Calculated properties

When BAs (F-43m) is measured, the band gap is 1.8 eV (approximate value). According to r2SCANh, cubic boron monoarsenide has a calculated band gap of 1.86 eV. According to PBEsol, the (100) facet of MgZn2SSe2 in I-4m2, tetragonal (4.0 Å film) has a calculated band gap of 2.56 eV. According to r2SCAN, the (11-20) facet of MgTiN2 in R-3m, rhombohedral (4.5 Å film) has a calculated band gap of 0.25 eV. At the HISS level, a (001) film of Ti5O2 (about 8 Å thick, with Zr for the outermost Ti) shows a calculated band gap of 0.00 eV. According to HSE06, Mg4Pd3Au in R-3m, rhombohedral has a calculated band gap of 0.00 eV. According to HSE12, ZrTaSn2Se8 in P2/m, monoclinic has a calculated band gap of 0.00 eV. At the HSE06 level, the (11-20) facet of CdGaSbSe in R3m, rhombohedral (19.4 Å film) shows a calculated band gap of 1.34 eV. At the MS0 level, a (100) surface slab of CaIrP (about 8 Å thick (on the ordered crystal's own axes), with La for the outermost Ca) shows a calculated band gap of 0.00 eV. According to optPBE-vdW, the (10-10) facet of CaY2Ag6 in P6/mmm, hexagonal (21.0 Å film) has a calculated band gap of 0.00 eV. At the HSE06 level, a (001) surface slab of TiPdP (about 11 Å thick (on the ordered crystal's own axes)) shows a calculated band gap of 0.00 eV. At the r2SCAN+D4 level, the (11-20) facet of HgBi2 in P-3m1, trigonal (9.0 Å film) shows a calculated band gap of 0.58 eV. At the PBEsol level, the (001) facet of Nb5Ru6Pt in Immm, orthorhombic (12.7 Å film) shows a calculated band gap of 0.00 eV. At the HSE06 level, the (001) facet of Rb3Mn2Br7 in I4/mmm, tetragonal (13.6 Å film) (remark: not the ground state) shows a calculated band gap of 3.22 eV. At the HSE06+D3 level, a sheet of TlAu3O6 in C2/m (2 layers) shows a calculated band gap of 2.93 eV. According to HSE06, Mg3RuPd2InGe2 in Amm2, orthorhombic has a calculated band gap of 0.00 eV. At the r2SCAN level, Sc3AsS2 in C2/m shows a calculated band gap of 0.00 eV. Experiment gives CdSe0.4Te0.6 (alloy) a band gap of 1.32 eV (minimum of gap versus composition). At the HISS level, ordered CdSe0.4Te0.6 in Imm2, orthorhombic shows a calculated band gap of 1.64 eV. When bulk CePd2Si2 (I4/mmm) is measured, the band gap is 0 eV (a metal, no gap). At the HSE06 level, the (100) facet of CePd2Si2 in I4/mmm, tetragonal (4.1 Å film) shows a calculated band gap of 0.00 eV. According to PBEsol+DMFT, TiSb (titanium monoantimonide) in P213, cubic has a calculated band gap of 0.00 eV. At the HSE06 level, FeGeOSe in Pca21 (remark: not the ground state) shows a calculated band gap of 1.44 eV. At the HSE06 level, ordered TaW0.8Mo0.2 in P4/mmm, tetragonal shows a calculated band gap of 0.00 eV. At the HSE06 level, the (010) facet of In3GaNAs3 in Cm, monoclinic (8.1 Å film) shows a calculated band gap of 1.36 eV. At the r2SCAN+rVV10 level, the (010) facet of Zr2NiGe2 in C2/m, monoclinic (7.9 Å film) shows a calculated band gap of 0.00 eV. At the HSE06 level, Ge2BiTaO6 in P1, triclinic (remark: doubtful: the cells may differ in a second way, such as a distortion that only some of them made, so their differences needn't come from the stated change) shows a calculated band gap of 3.03 eV.